When Sr₃PdAl₃Ge₂ [P-62m] is calculated with GGA-PBEsol, the c44 is 56.49 GPa, the Poisson's ratio (Voigt–Reuss–Hill average) is 0.239, the longitudinal sound velocity vl (polycrystalline) is 4.725 km/s, the transverse sound velocity vt of the polycrystalline aggregate is 2.767 km/s and the Debye temperature ΘD from the average sound velocity is 324.3 K.

When CaIn2O4 [Cmcm] (+1.5% biaxial strain in the (100) plane) is calculated with SevenNet-l3i5+D3(BJ) (machine-learned potential), the strain-induced change in total energy is 5.049 meV atom⁻¹ and the ⟨σ∥⟩ (tension positive) is 4.135 GPa.

We ran HSEsol on ordered Ge₀.₆₂₅Si₀.₃₇₅ [R3m] (under uniaxial strain of +2.4% in the [11-20] direction, other dimensions fixed) and found that its calculated energy gap is 0.8 eV.

We ran PET-OMat-S+D3(BJ) (machine-learned potential) on ZrPbO₄ [I-4m2] and found that its VRH shear modulus G is 21.83 GPa, its E_VRH is 62.36 GPa, its c11 is 239.5 GPa, its c12 is 88.71 GPa, its c13 is 117.7 GPa and its c33 is 184.3 GPa.

We ran GGA-PBEsol on Lu2ScInO [P4/mmm] and found that its mean density of states in a window of roughly ±0.2 eV centred on EF is 0.653 states/eV per atom, its VRH shear modulus G is 55.17 GPa, its E_VRH is 139.8 GPa, its c11 is 180.3 GPa, its c12 is 51.39 GPa and its c13 is 68.79 GPa.

When ordered In₀.₄Al₀.₆P [I-4m2] is calculated with r²SCAN, the calculated Eg (direct) is 1.942 eV.

We ran GGA-PBEsol on VNiC [P-62m] and found that its average volume per atom is 9 A^3/atom.

When Ta2Ni4AlGe5 [I4/mmm] is calculated with r²SCAN, the average volume per atom is 14 A^3/atom.

When InGaPSb [P3m1] (+4.5% shear deformation between [0001] and [1-100]) is calculated with GGA-PBEsol, the strain-induced change in total energy is 3.982 meV atom⁻¹ and the shear stress σs is 1.055 GPa.

When PtZr2S3Se3 [P3m1] is calculated with rVV10 (remark: doubtful: the gap is so narrow that the bands may be inverted), the directional harmonic mean hole mass ⟨1/mh*⟩⁻¹ is 0.657 m0.

In the lab, V3Sn (Pm-3n) shows a formation enthalpy of -66.9 kJ/mol (cubic, 298 K). When A15 V₃Sn is calculated with PET-OMat-S (machine-learned potential), the formation energy is -0.1 eV atom⁻¹.

Experiment gives unstrained NiTiO3 (R-3) a highest zone-centre phonon of 705 cm⁻¹ (powder, Raman spectroscopy). When ilmenite nickel titanium trioxide ([0001] axis strained uniaxially by -0.5%) is calculated with GGA-PBEsol (remark: not the ground state; without LO-TO splitting), the highest Γ-point phonon frequency is 659 cm-1.